Computed values

Task: estimate the DFT-PBEsol result for orthorhombic MgSc$_2$Pt$_2$ (Immm, #71).
Answer: DOS near E$_F$ (about ±0.2 eV) 0.731 states/eV per atom, shear modulus (VRH average) 41.07 GPa, Young's modulus (Voigt–Reuss–Hill average) 110.6 GPa, Drude plasma energy ħω_p averaged over directions 4.248 eV, mean ρ$_0$ × λ over crystal directions 11.90 10⁻¹⁶ Ω m² and ν$_{VRH}$ 0.346

Task: estimate the DFT-PBEsol result for cubic Au$_3$TaSe$_4$ (P$\bar{4}$3m, #215).
Answer: elastic stiffness c44 14.14 GPa, ν$_{VRH}$ 0.284, polycrystalline P-wave velocity 2.659 km/s, polycrystalline shear wave velocity 1.461 km/s and θ$_D$^el 161.3 K

Q: What does r2SCAN+D3(BJ) give for W2N3 (P63/mmc)?
A: The mean atomic volume is 11 Å³ per atom.

Task: estimate the rVV10 result for HfPt3S8 (P-3m1).
Answer: E$_{form}$ -0.8 eV per atom

Q: What does MACE-MPA-0 (machine-learned potential) give for tetragonal TaTiCrRu (P4mm, #99)?
A: The elastic stiffness c44 is 71.04 GPa, the ν$_{VRH}$ is 0.296, the polycrystalline P-wave velocity is 5.674 km/s, the polycrystalline shear wave velocity is 3.055 km/s and the θ$_D$^el is 413.3 K.

Task: estimate the SevenNet-l3i5 (machine-learned potential) result for trigonal Rh$_3$Ag$_2$Sb (P$\bar{3}$m1, #164).
Answer: elastic stiffness c11 241.2 GPa, elastic stiffness c12 143.7 GPa, elastic stiffness c13 98.94 GPa, elastic stiffness c33 287.1 GPa and elastic stiffness c44 25.36 GPa

Task: estimate the DFT-HSE06 result for MoN2 (P-6m2).
Answer: computed minimum direct energy gap 1.768 eV

Task: estimate the PBEsol+DMFT result for rhombohedral Ti$_6$CN$_5$ (R32, #155).
Answer: largest paramagnetic-state d-shell local moment at long times 0.192 μ_B, largest instantaneous d-electron local moment 1.446 μ_B and quasiparticle mass enhancement 1.248

Task: estimate the DFT-r2SCAN result for MoPt2-type VPt$_2$.
Answer: mean atomic volume 14 Å³ per atom
In the lab, it shows a volume of 14.39 Å³/atom (diffraction).

Task: estimate the DFT-HSE06 result for tetragonal Fe$_5$Al$_4$Si (P4/mmm, #123) (+3% (110) biaxial strain) (remark: doubtful: the cell isn't fully relaxed).
Answer: computed band gap 0.0 eV

Q: What does DFT-PBEsol give for rhombohedral Ni$_5$Pd (R32, #155)?
A: The net spin moment is 0.6 μB per atom.

Q: What does DFT-HSE06 give for cubic CoV (Pm$\bar{3}$m, #221)?
A: The DOS near E$_F$ (about ±0.2 eV) is 0.231 states/eV per atom, the spin polarization near the Fermi level is 65.23 % and the max. atomic spin moment m$_s$ is 1.853 μ_B.

Q: What does DFT-HSE06 give for orthorhombic In$_2$Al$_2$GaN$_4$As (Imm2, #44)?
A: The computed band gap is 0.0 eV.

Task: estimate the HLE17 result for orthorhombic ZrSi$_2$C$_3$ (Imm2, #44).
Answer: computed minimum direct energy gap 0.989 eV

Task: estimate the HISS result for NiAs-type PdTe (under uniaxial strain of -2.25% in the [0001] direction, other dimensions fixed) (remark: without LO-TO splitting).
Answer: highest optical phonon frequency at Γ 207 cm^-1

Q: What does DFT-r2SCAN give for monoclinic Fr$_2$Rb$_3$KH$_6$ (Cm, #8)?
A: The E$_{form}$ is -0.2 eV per atom.

Q: What does HSE06+D3(BJ) give for monoclinic Nb$_3$SeS$_8$ (C2/m, #12)?
A: The mean atomic volume is 19 Å³ per atom.

Q: What does MACE-MPA-0 (machine-learned potential) give for SnGeSeTe (P4mm) (at 1.5 GPa)?
A: The mean atomic volume is 27 Å³ per atom.

Q: What does PET-OMAD-S (machine-learned potential) give for rhombohedral ordered Sn$_{0.125}$Si$_{0.875}$ (R3, #146) (remark: without LO-TO splitting)?
A: The highest optical phonon frequency at Γ is 465 cm^-1.

Q: What does SevenNet-l3i5 (machine-learned potential) give for triclinic Cu$_2$TlAlSeS$_3$ (P1, #1)?
A: The polycrystalline shear wave velocity is 2.009 km/s and the θ$_D$^el is 241.9 K.

Q: What does HISS+SOC give for trigonal BaZnOS (P3m1, #156) (remark: without LO-TO splitting)?
A: The highest optical phonon frequency at Γ is 559 cm^-1.

Q: What does DFT (LDA) give for Zn3PI3 (Pm) (-3.6% uniaxial strain along [100], other dimensions held)?
A: The ΔE vs. the undeformed cell is 8.991 meV atom⁻¹ and the uniaxial stress (+ tensile, − compressive) is -2.962 GPa.

Q: What does PBEsol+D3(BJ)+SOC give for trigonal CsGaPH (P3m1, #156)?
A: The computed minimum direct energy gap is 1.278 eV.

Task: estimate the r2SCAN+D3(BJ) result for rhombohedral LuH$_2$Cl (R$\bar{3}$m, #166).
Answer: D$_{calc}$ 6.638 g/cm³, average nearest-neighbour interatomic distance 2.242 Å, a-axis length 3.569 Å, lattice constant c 28.90 Å and mean distance between the chlorine site and the 7 closest atoms 2.768 Å